NaCl-type indium monotelluride, -2.4% axial strain in the [111] direction / HSE06 / theoretical band-gap energy: 0.00 eV; vs experimental value: unstrained InTe (I4/mcm): band gap 0.22 eV (polycrystal, optical absorption)
MnNi2Al [Cmmm], in the unit cell of MnPt2Al / vdW-DF2 / theoretical band-gap energy: 0.00 eV
NbVPt14 [P-1] / SevenNet-0 (machine-learned potential) / volume: 15.7 Å³/atom
Ag2InSbSe4 [Ama2] / PBEsol / CBM effective mass: 0.43 m₀